Cu2Hg2SF6 [Fd-3m, No. 227] by r2SCAN => plasma frequency 1.16 eV, root-mean-square Fermi velocity 1.61 ×10⁵ m/s, resistivity–mean free path product (ρλ) 61.0 ×10⁻¹⁶ Ω m², degree of spin polarization of the current -100 %
La6Ag5In [Cmmm, No. 65] by r2SCAN => ΔEf -0.32 eV atom⁻¹
Pd3Au2In2 [R-3m] by r2SCAN => lightness in the CIE L*a*b* color space 79, redness (a*) 3, b* 12, CIELAB chroma C* 12
ScCo2As2 [P4/nmm, No. 129] by r2SCAN => volume-normalized absorption cross section of a small nanosphere in water (400–700 nm) 14 μm²/μm³, volume-normalized absorption cross section of a small nanosphere in water (700–1350 nm) 6.6 μm²/μm³
Na4MgSi2Se6 [C2, No. 5] by r2SCAN => B/G ratio 1.50, longitudinal wave velocity 4.12 km/s, speed of sound (transverse waves) 2.45 km/s, Debye velocity 2.71 km/s, Debye temperature TD 281 K, theoretical minimum κL 0.61 W m⁻¹ K⁻¹
Cs3AgF5 [P4/mbm] by HSE06 => calculated band gap Eg 2.97 eV
Ag2Zn2F7 [P-1] by r2SCAN => Nv at 300 K 2.4e+20 per cm³, energy offset ΔE to the next same-spin valence band 0.51 eV, ΔE to VB top of opposite spin 0.38 eV
W6MoCr [Cmmm, No. 65] by r2SCAN => DOS at the Fermi level 0.41 per eV per atom
Ba3Au2As4 [C2/m] by r2SCAN+rVV10 => distance between the nearest gold and arsenic atoms 2.54 angstrom, dNN(As–As) 2.56 angstrom, distance between the nearest barium and arsenic atoms 3.33 angstrom
CsCl-type TmIr by r2SCAN => interband contribution to ε2 at 0.5 eV 124, interband contribution to ε2 at 0.75 eV 79, interband contribution to ε2 at 1 eV 47, interband contribution to ε2 at 1.25 eV 31, interband contribution to ε2 at 1.5 eV 20, interband contribution to ε2 at 2 eV 10
CdZn2AsI3 [Pm, No. 6] by r2SCAN+rVV10 => me* along b 0.16 m_e, conduction-band effective mass along c 0.16 m_e, me*[100] 0.22 m_e
GaIrO4 [P2_1/c, No. 14] by HSE06 => largest sphere-integrated Ir moment magnitude 0.75 μ_B, largest sphere-integrated O moment magnitude 0.15 μ_B
FrCoCl3 [P6_3/mmc, No. 194] by r2SCAN+U+rVV10 => magnetization M 0.00 μ_B/atom
Cs3In2I7 [I4/mmm, No. 139] by r2SCAN+rVV10 => real permittivity ε′ at 633 nm 3.6, ε″(633 nm) 0.23
cubic perovskite BaRuO3 [Pm-3m] by r2SCAN => magnetization M 0.44 μ_B/atom; vs lab value: saturation moment per atom = 0.16 μB (3C cubic perovskite)
Zr3Ir2Zn [P4/mmm] by r2SCAN => Zr 4d PDOS at EF (states/eV/Zr atom) 0.69, Ir 5d PDOS at EF (states/eV/Ir atom) 0.52, Zn 3d PDOS at EF (states/eV/Zn atom) 0.012